GdCoB2 [Cc] by BEEF-vdW → largest spin moment on one atom 6.779 μB
Zr2FeAl3 [No. 166], Hf incorporated on the Zr sublattice (Hf_Zr), 1 in 8 by BEEF-vdW → density of states within about 0.4 eV of the Fermi level 0.924 states/eV per atom, spin polarisation near the Fermi level -5.39 %, net spin moment of the cell 6.58 μB, largest spin moment on one atom 2.014 μB
rock-salt AlN by HSE → calculated widest gap near the Fermi level 6.141 eV, calculated gap between filled and empty levels 6.141 eV; vs experiment: AlN (hexagonal, P63mc): band gap = 5.9 eV (293 K)
Al5NP3As [No. 44], (100) facet, 3.8 Å film by HSE12s → calculated smallest direct gap 1.942 eV
Hg3ZnS2Se2 [No. 25], neutral Se vacancy (V_Se), 32-atom cell, from the pure elements by PET-OMat-S (machine-learned potential) → defect formation energy 1.3 eV
Hf6C3N2O [No. 2], neutral Hf vacancy (V_Hf) (next to 3 C and 3 N), 36-atom cell, from the pure elements by GGA-PBEsol → defect formation energy 4.9 eV
Sc4ZrCu [No. 123], neutral interstitial O atom (O_i), 24-atom cell by r²SCAN → largest shift of a host atom 0.187 Å
Ba3Ag5, (110)-oriented film, about 9 Å thick, with Ca for the outermost Ba by GGA-PBEsol → density of states within about 0.2 eV of the Fermi level 0.491 states/eV per atom
In4Se3S [No. 6], 2D sheet, 1 layer by rVV10 → hole mass (harmonic mean over directions) 3.960 m_e
VNiGe [No. 11], (010) facet, 10.1 Å film by r2SCAN+rVV10 → surface energy 2.4 J/m2
In3Se4 [No. 166] by optB86b-vdW → density of states within about 0.4 eV of the Fermi level 0.184 states/eV per atom
Ba4Se3Te [No. 139] by PET-OMAD-S (machine-learned potential) → energy of formation -1.9 eV/atom
NiAs-type IrSn, Mn incorporated on the Ir sublattice (Mn_Ir), 5.56% Mn by r²SCAN → lattice constant a 4.011 Å, lattice constant c 5.608 Å, mean distance from the doped site to its 8 nearest neighbours 2.795 Å, change in volume per atom 0.647 %
MgMoO4 [No. 15], 2D sheet, 2 layers by HSE06+D3 → calculated smallest direct gap 4.770 eV; vs experiment: bulk MgMoO4 (C2/m): band gap = 4.97 eV (single crystal, optical absorption edge)
BaCa6Mg2 [P4/mmm], neutral Mg vacancy, 36-atom cell, from the pure elements by HSE (remark: doubtful: it includes the strain energy of another functional's geometry) → defect formation energy 0.2 eV
GaMg3 [No. 221] by r²SCAN → density of states within about 0.4 eV of the Fermi level 0.394 states/eV per atom
TaNb3AsP3 [No. 8], neutral As on the P site (As_P) (site 6 of 6), 32-atom cell by HISS → density of states within about 0.4 eV of the Fermi level 0.128 states/eV per atom
SrRu2GeAs [No. 107] by r²SCAN → lattice constant a 4.253 Å, lattice constant c 10.62 Å
HfCu2In [Fm-3m], (110) surface, 6.7 Å film by HSE → calculated band gap 0.0 eV
TiNbSb [No. 107], (100) facet, 3.5 Å film by vdW-DF3-opt2 (remark: doubtful: it includes the strain energy of another functional's geometry) → surface energy 1.9 J/m2
BaSr3Hf2Se8 [No. 6] by HSE → density 5.205 g/cm³, mean distance to the nearest neighbour 2.672 Å, lattice constant a 7.332 Å, lattice constant b 7.286 Å, lattice constant c 8.733 Å, β of the conventional cell 108.2 °
Mo4Se7S [R3m] by HSE06+D3(BJ) → calculated widest gap near the Fermi level 1.151 eV, calculated gap between filled and empty levels 1.151 eV
CaIrO3-type MgGeO3, Cu incorporated on the Ge sublattice (Cu_Ge), 1 in 6 by optPBE-vdW → net spin moment of the cell 1 μB, largest spin moment on one atom 0.412 μB
Ta4VCrC4 [No. 166], neutral interstitial H atom (H_i), 40-atom cell by TM → density of states within about 0.4 eV of the Fermi level 0.467 states/eV per atom, spin polarisation near the Fermi level 25.96 %, net spin moment of the cell 7.403 μB, largest spin moment on one atom 1.963 μB